According to MACE-MPA-0 (machine-learned potential), Sc₂GeTe (P-3m1) has a GH of 31.25 GPa, a Young's modulus (Voigt–Reuss–Hill average) of 80.27 GPa, a maximum phonon frequency at Γ (simulation cell) of 219.6 1/cm, an energy difference ΔE with respect to the P63/mmc ordered configuration of 133.9 meV atom⁻¹, a Hill-averaged Poisson ratio of 0.284 and a vL (polycrystal) of 4.508 km s⁻¹.
At the LDA level, ordered Hf₃Al₀.₅Ga₀.₅N (Amm2) shows a density of electronic states g(E) within roughly 0.2 eV on either side of the Fermi level of 0.482 states/eV per atom.
At the G0W0+BSE level, SnSi₄O₉ (C2) shows a binding energy Eb of the lowest-energy direct exciton of 0.762 eV, a lowest dipole-allowed exciton energy of 4.744 eV and a BSE refractive index at 589 nm of 1.893.
According to MACE-MPA-0 (machine-learned potential), Mn₂PdPtFe₆ (P4mm) has a ΔEf of 0.02 eV atom⁻¹.
According to PET-OMAD-S (machine-learned potential), titanium monosilicide (P4/mmm) (remark: doubtful: the cell is unstable against strain in DFT) has a GH of 40.71 GPa, a Young's modulus (Voigt–Reuss–Hill average) of 112.1 GPa, a c11 of 270.9 GPa, a c12 of 63.39 GPa, a c13 of 103.0 GPa and a c33 of 289.7 GPa. When TiSi (Pnma) is measured, the Young's modulus is 255 GPa (polycrystal, nanoindentation at 50 mN).
At the r2SCAN level, VMgO₃ (Cmcm) shows a maximum spin magnetic moment on a single atom of 1.025 μB.
At the r2SCAN level, W3MoSi2 (Fmm2) (-1% uniaxial strain along [100]) shows a maximum first-shell bond length around tungsten of 3.195 angstrom and an average Poisson strain of 0.276 %.
At the PET-OMat-S (machine-learned potential) level, PdCo₂FeN (P4/mmm) (remark: without LO-TO splitting) shows a maximum zone-center phonon frequency (no LO-TO splitting) of 566 1/cm.
At the SOGGA level, BaTl2Se2O8 (R-3m) shows a ΔEf of -1.26 eV atom⁻¹.
According to rVV10, C₁₂H₁₆CdN₂S₈ (C2/m) (+1.6% (010) biaxial strain) has a total energy per atom referenced to zero strain of 0.663 meV atom⁻¹ and an avg. in-plane stress (+ = tension) of 0.442 GPa.
According to r2SCAN, V₂WC (Cmcm) (+3% [100] uniaxial strain) has a maximum first-shell bond length around vanadium of 2.411 angstrom and an average Poisson strain of -0.920 %.
At the r2SCAN level, K4Te3Se (Pm) shows a crystallographic density Dx of 3.705 g/cm^3, an average nearest-neighbor distance of 3.103 angstrom, a cell length a of 5.600 angstrom, a b-axis lattice constant of 4.668 angstrom, a c-axis length of 10.60 angstrom and a lattice angle β of the conventional cell of 90.58 degrees.